DFT results

rutile chromium(IV) oxide
functional: PBE
remark: doubtful
largest spin moment on one atom: 2.108 μB

ordered In0.75Ga0.25Sb0.25As0.75 [Pm]
functional: LDA
lowest optical phonon at the zone centre (negative if imaginary): 27.59 cm⁻¹

Na2TiMoO6 [R3]
functional: HSEsol
calculated band gap: 3.32 eV

B4 zinc monoxide
functional: PBE
lowest optical phonon at the zone centre (negative if imaginary): 92.38 cm⁻¹

Pt4Co2Ge3 [Amm2], +1% biaxial strain in the (001) plane
functional: MACE-MPA-0 (machine-learned potential)
energy relative to the unstrained cell: 1.636 meV/atom
mean in-plane stress, positive in tension: 1.776 GPa

wurtzite indium mononitride [P63mc], at 3 GPa
functional: PBEsol
lowest optical phonon at the zone centre (negative if imaginary): 82.14 cm⁻¹

ordered W0.25Mo0.75Te2 [P-6m2]
functional: HSE06@PBE
calculated band gap: 1.12 eV

hafnium monosilicide [Cmmm]
functional: AM05
density of states within about 0.2 eV of the Fermi level: 0.483 states/eV per atom
mean Fermi velocity: 4.980 10⁵ m/s

ordered RbCuCl1.5Br1.5 [Cm], +1% uniaxial strain along [100]
functional: PBEsol
volume: 25.8 Å³/atom

rubidium niobate [P4mm]
functional: SevenNet-l3i5+D3(BJ) (machine-learned potential)
volume: 16.7 Å³/atom
lab value: RbNbO3 (P-1): volume 17.27 Å³/atom (diffraction)

ordered Ba0.5Ca0.5ZrO3 [Imm2]
functional: r²SCAN
calculated smallest direct gap: 4.303 eV

L10 iron palladium, no spin
functional: LDA
density of states within about 0.4 eV of the Fermi level: 2.092 states/eV per atom
energy relative to the ferromagnetic start: 520.8 meV per Fe atom

CuAl3 [R-3m]
functional: PBEsol
remark: doubtful
density of states within about 0.2 eV of the Fermi level: 0.360 states/eV per atom

TiMoN2 [Cc]
functional: PET-OMat-S (machine-learned potential)
lowest optical phonon at the zone centre (negative if imaginary): 108.3 cm⁻¹

PtCu [Pm-3m]
functional: MEAM (force field)
energy relative to the Amm2 structure: -62.72 meV/atom

ZrWN2 [R-3m]
functional: SCAN
density of states within about 0.2 eV of the Fermi level: 0.417 states/eV per atom
mean Fermi velocity: 6.544 10⁵ m/s

Be3La2P4 [P-6m2]
functional: PBEsol
volume: 21.8 Å³/atom

CuSbBr4 [P2/m]
functional: r²SCAN
remark: doubtful
hole mass (harmonic mean over directions): 1.113 m_e

ordered Sn0.5Ge1.5SiN4 [Pm], -1% uniaxial strain along [100]
functional: PBEsol
remark: doubtful
hole mass (harmonic mean over directions): 1.598 m_e

La3Ga5MnO14 [P321]
functional: PBE+U
energy of formation: -2.79 eV/atom

ordered In0.8Al0.2P [R3m]
functional: PET-MAD-S 1.6 (machine-learned potential)
lowest optical phonon at the zone centre (negative if imaginary): 40.30 cm⁻¹

Ga2Al2N3Sb [Pm]
functional: PET-OMat-S (machine-learned potential)
bulk modulus: 97 GPa

Zr3O [R32], -1% uniaxial strain along [11-20]
functional: LDA
density of states within about 0.4 eV of the Fermi level: 0.634 states/eV per atom
energy relative to the unstrained cell: 0.832 meV/atom
uniaxial stress, positive in tension: -1.487 GPa

ordered HgGa0.5Al0.5O2 [P-3m1]
functional: r²SCAN
density of states within about 0.2 eV of the Fermi level: 0.430 states/eV per atom